Formula; Symmetry; Case; Method; Remark; Result; measured
common salt; -; (110)-plane biaxial strain: +1.6%; DFT-PBEsol; -; "energy relative to the unstrained cell 1.670 meV/atom; mean in-plane stress, positive in tension 0.749 GPa"; -
α-titanium; -; +2.4% equibiaxial strain in (101̄0), other strain components zero; AM05; without LO-TO splitting; top optical phonon 153 cm-1; -
AlCu₂Sr₂; Immm, no. 71; -; DFT-PBEsol; -; "density of states within about 0.2 eV of the Fermi level 0.627 states/eV per atom; shear modulus (Hill average) 18.56 GPa; Young's modulus (Hill average) 47.35 GPa; Drude plasma energy (mean over directions) 4.146 eV; resistivity times mean free path, ρλ (mean over directions) 15.39 10⁻¹⁶ Ω m²; Poisson's ratio (Hill average) 0.276"; -
VZn₄PN₆; Cm, no. 8; -; MACE-MPA-0 (machine-learned potential); -; bulk modulus 145 GPa; -
yttrium(III) nitride; P6₃/mmc, no. 194; +1.5% shear deformation between [11̄00] and [112̄0]; DFT-PBEsol; -; "energy relative to the unstrained cell 0.212 meV/atom; shear stress 0.274 GPa"; -
β-elemental tin; I4₁/amd, no. 141; uniaxial strain ε = +1% along [001]; PET-MAD-S 1.6 (machine-learned potential); -; volume 28 Å³/atom; unstrained Sn (I41/amd): volume = 27.05 Å³/atom (diffraction)
Al₂Zn₂MgO₆; R3m, no. 160; -; DFT-PBEsol; -; "hole mass (harmonic mean over directions) 1.116 m_e; shear modulus (Hill average) 55.37 GPa; Young's modulus (Hill average) 149.9 GPa; elastic constant C11 246.1 GPa; elastic constant C12 152.4 GPa"; -
lanthanum yttriate; R3̄, no. 148; -; hybrid DFT (HSE06); -; computed smallest direct gap 5.898 eV; -
CuMgCa; I4mm, no. 107; -; DFT (r2SCAN); -; "mean Fermi velocity 5.448 10⁵ m/s; Drude plasma energy (mean over directions) 5.345 eV; Drude plasma energy (in the basal plane) 5.563 eV; Drude plasma energy (along c) 4.879 eV; resistivity times mean free path, ρλ (mean over directions) 13.19 10⁻¹⁶ Ω m²; resistivity times mean free path, ρλ (in the basal plane) 12.77 10⁻¹⁶ Ω m²"; -
Ta2N; P63/mmc; -; HSEsol; -; computed band gap 0.0 eV; Ta2N (phase not stated): band gap = 0 eV (metallic, no gap)
Au₄MnHf; C2/m, no. 12; +4.5% shear deformation between [010] and [100]; r2SCAN+rVV10; -; net moment 0.7 μB/atom; -
Al₂CuV; P4/mmm, no. 123; -; HISS; -; bulk modulus 146 GPa; -
ordered Zr₀.₇₅Ti₀.₂₅O₂; P4̄3m, no. 215; +1.6% equibiaxial strain in (001), other strain components zero; hybrid DFT (HSE06); -; computed smallest direct gap 5.072 eV; -
Ta3P5; Cmcm; -; DFT (r2SCAN); -; "lattice constant a 4.925 Å; lattice constant b 11.40 Å; lattice constant c 10.78 Å; density 7.655 g/cm³; mean distance to the nearest neighbour 2.402 Å; shortest distance from Ta to its first shell of neighbours 2.463 Å"; -
Zr₃S₂Se₄; P3̄m1, no. 164; -; DFT (LDA); -; volume 23 Å³/atom; -
ordered Ga₁.₅Al₀.₅NP; Cmm2, no. 35; -; PET-OMAD-S (machine-learned potential); -; volume 15 Å³/atom; -